{"compound": "KLaSTe", "space_group": "R3m", "method": "PET-OMat-S (machine-learned potential)", "c44 [GPa]": 16.58}
{"compound": "SrMg2N2", "space_group": "P4mm", "method": "SevenNet-l3i5 (machine-learned potential)", "c44 [GPa]": 1.96, "ν (Hill average)": 0.366}
{"compound": "InScNAs", "space_group": "P3m1", "method": "DFT-LDA", "c44 [GPa]": 19.30}
{"compound": "Li4AuCuSb2", "space_group": "R3m", "method": "DFT (PBEsol)", "c44 [GPa]": 23.88}
{"compound": "ordered Hg0.5Zn0.5Te", "space_group": "P6_3mc", "method": "DFT (PBEsol)", "c44 [GPa]": 15.36, "ν (Hill average)": 0.331, "polycrystalline longitudinal elastic wave velocity vl [km s⁻¹]": 3.114, "isotropic aggregate VS [km s⁻¹]": 1.566, "Debye characteristic temperature from elastic data [K]": 166.2}
{"compound": "TaAgCo2", "space_group": "P4/mmm", "method": "SevenNet-0 (machine-learned potential)", "c44 [GPa]": 46.38, "ν (Hill average)": 0.385, "polycrystalline longitudinal elastic wave velocity vl [km s⁻¹]": 4.310, "isotropic aggregate VS [km s⁻¹]": 1.866, "Debye characteristic temperature from elastic data [K]": 261.2}
{"compound": "In2AlP2As", "space_group": "I-4m2", "method": "GFN1-xTB (tight binding)", "c44 [GPa]": 26.45, "ν (Hill average)": 0.345, "empirical Vickers hardness estimate [GPa]": 3.430, "polycrystalline longitudinal elastic wave velocity vl [km s⁻¹]": 4.669, "isotropic aggregate VS [km s⁻¹]": 2.273, "Debye characteristic temperature from elastic data [K]": 260.8}
{"compound": "Ta3W2Pt5", "space_group": "P4/mmm", "method": "MACE-MPA-0 (machine-learned potential)", "c44 [GPa]": 160.3}
{"compound": "Sr3Zr2RuO9", "space_group": "P4/mmm", "method": "MACE-MPA-0 (machine-learned potential)", "c44 [GPa]": 63.72, "ν (Hill average)": 0.282, "polycrystalline longitudinal elastic wave velocity vl [km s⁻¹]": 6.920, "isotropic aggregate VS [km s⁻¹]": 3.813, "Debye characteristic temperature from elastic data [K]": 523.1}
{"compound": "TiNiSi4", "space_group": "R-3m", "method": "MACE-MPA-0 (machine-learned potential)", "c44 [GPa]": 81.29}
{"compound": "MgZn4Se5", "space_group": "R3m", "method": "PET-OMat-S (machine-learned potential)", "c44 [GPa]": 20.39, "ν (Hill average)": 0.301, "polycrystalline longitudinal elastic wave velocity vl [km s⁻¹]": 4.283, "isotropic aggregate VS [km s⁻¹]": 2.284, "Debye characteristic temperature from elastic data [K]": 262.3}
{"compound": "AgCuAl2", "space_group": "P-6m2", "method": "PET-OMat-S (machine-learned potential)", "c44 [GPa]": 35.23, "ν (Hill average)": 0.346, "polycrystalline longitudinal elastic wave velocity vl [km s⁻¹]": 4.843, "isotropic aggregate VS [km s⁻¹]": 2.349, "Debye characteristic temperature from elastic data [K]": 317.1}
{"compound": "PdRu3", "space_group": "Pm-3m", "method": "DFT (PBEsol)", "c44 [GPa]": 213.1, "ν (Hill average)": 0.259, "polycrystalline longitudinal elastic wave velocity vl [km s⁻¹]": 6.615, "isotropic aggregate VS [km s⁻¹]": 3.771, "Debye characteristic temperature from elastic data [K]": 523.0}
{"compound": "Ca2PdO2Cl2", "space_group": "I4/mmm", "method": "SevenNet-0 (machine-learned potential)", "c44 [GPa]": 4.99, "ν (Hill average)": 0.385}
{"compound": "Sn", "space_group": "Pm-3m", "method": "DFT (PBE)", "c44 [GPa]": 3.58}
{"compound": "HgSnNAs", "space_group": "P3m1", "method": "PET-OMAD-S (machine-learned potential)", "c44 [GPa]": 17.08, "ν (Hill average)": 0.323, "polycrystalline longitudinal elastic wave velocity vl [km s⁻¹]": 3.645, "isotropic aggregate VS [km s⁻¹]": 1.866, "Debye characteristic temperature from elastic data [K]": 221.7}
{"compound": "HfNb2Mo3N6", "space_group": "P3m1", "method": "PET-MAD-S 1.6 (machine-learned potential)", "c44 [GPa]": 247.3, "ν (Hill average)": 0.241, "polycrystalline longitudinal elastic wave velocity vl [km s⁻¹]": 7.510, "isotropic aggregate VS [km s⁻¹]": 4.388, "Debye characteristic temperature from elastic data [K]": 659.5}
{"compound": "ordered Si1.5Ge0.5C", "space_group": "P3m1", "method": "PET-OMAD-S (machine-learned potential)", "c44 [GPa]": 46.75}
{"compound": "Pb2TiSnO6", "space_group": "P4/mmm", "method": "SevenNet-l3i5 (machine-learned potential)", "c44 [GPa]": 81.37}
{"compound": "Si7Ge3Sn4", "space_group": "R3m", "method": "PET-OMAD-S (machine-learned potential)", "c44 [GPa]": 19.94, "ν (Hill average)": 0.322, "empirical Vickers hardness estimate [GPa]": 3.858, "polycrystalline longitudinal elastic wave velocity vl [km s⁻¹]": 4.726, "isotropic aggregate VS [km s⁻¹]": 2.422, "Debye characteristic temperature from elastic data [K]": 279.2}
{"compound": "face-centered cubic Au", "experimental value": "C44 42 GPa (fcc), Poisson's ratio 0.42 (fcc), longitudinal speed of sound 3.24 km/s (polycrystal, 295 K), transverse speed of sound 1200 m/s (293 K, hard-drawn), Debye temperature 165 K (compiled low-temperature limit)", "method": "DFT (PBEsol)", "c44 [GPa]": 36.65, "ν (Hill average)": 0.433, "polycrystalline longitudinal elastic wave velocity vl [km s⁻¹]": 3.294, "isotropic aggregate VS [km s⁻¹]": 1.133, "Debye characteristic temperature from elastic data [K]": 149.2}
{"compound": "ordered Mg0.5Zn0.5O", "space_group": "I-42d", "method": "PET-OMat-S (machine-learned potential)", "c44 [GPa]": 69.43}
{"compound": "Fe3Pt2Mn3", "space_group": "P-4m2", "method": "PET-OMat-S (machine-learned potential)", "remark": "not the ground state", "c44 [GPa]": 110.1}
{"compound": "ZnSiN2", "space_group": "R3m", "method": "PET-OMAD-S (machine-learned potential)", "c44 [GPa]": 74.86, "ν (Hill average)": 0.284, "polycrystalline longitudinal elastic wave velocity vl [km s⁻¹]": 7.938, "isotropic aggregate VS [km s⁻¹]": 4.358, "Debye characteristic temperature from elastic data [K]": 661.3}
{"compound": "wurtzite InAs", "method": "DFT (r2SCAN)", "c44 [GPa]": 23.13}
{"compound": "TaMo2B6", "space_group": "P6/mmm", "method": "PET-OMAD-S (machine-learned potential)", "c44 [GPa]": 176.2}
{"compound": "ordered HgS0.5Se0.5", "space_group": "R3m", "method": "DFT-LDA", "remark": "doubtful", "c44 [GPa]": 12.87, "ν (Hill average)": 0.388, "polycrystalline longitudinal elastic wave velocity vl [km s⁻¹]": 3.184, "isotropic aggregate VS [km s⁻¹]": 1.362, "Debye characteristic temperature from elastic data [K]": 153.8}
{"compound": "NaNbS2", "space_group": "P6_3/mmc", "method": "PET-OMAD-S (machine-learned potential)", "c44 [GPa]": 42.76}
{"compound": "Al2AsSb", "space_group": "P-4m2", "method": "PET-OMAD-S+D3(BJ) (machine-learned potential)", "c44 [GPa]": 42.85, "ν (Hill average)": 0.279, "empirical Vickers hardness estimate [GPa]": 4.877, "polycrystalline longitudinal elastic wave velocity vl [km s⁻¹]": 5.039, "isotropic aggregate VS [km s⁻¹]": 2.792, "Debye characteristic temperature from elastic data [K]": 316.2}
{"compound": "InScZnO4", "space_group": "R3m", "method": "MACE-MPA-0+D3(BJ) (machine-learned potential)", "c44 [GPa]": 47.02, "ν (Hill average)": 0.342, "polycrystalline longitudinal elastic wave velocity vl [km s⁻¹]": 6.182, "isotropic aggregate VS [km s⁻¹]": 3.029, "Debye characteristic temperature from elastic data [K]": 432.6}
{"compound": "rocksalt ZrN", "experimental value": "C44 138 GPa (295 K, neutron scattering), Poisson's ratio 0.22 (sound velocity), Debye temperature 515 K (B1, calorimetric, computed per mole of metal atoms, not per mole of all atoms, low-temperature specific heat)", "method": "DFT-LDA", "c44 [GPa]": 128.2, "ν (Hill average)": 0.252, "polycrystalline longitudinal elastic wave velocity vl [km s⁻¹]": 8.198, "isotropic aggregate VS [km s⁻¹]": 4.718, "Debye characteristic temperature from elastic data [K]": 691.6}
{"compound": "Sc5AlN6", "space_group": "P-3m1", "method": "MACE-MPA-0 (machine-learned potential)", "c44 [GPa]": 143.2, "ν (Hill average)": 0.203, "polycrystalline longitudinal elastic wave velocity vl [km s⁻¹]": 9.848, "isotropic aggregate VS [km s⁻¹]": 6.011, "Debye characteristic temperature from elastic data [K]": 888.7}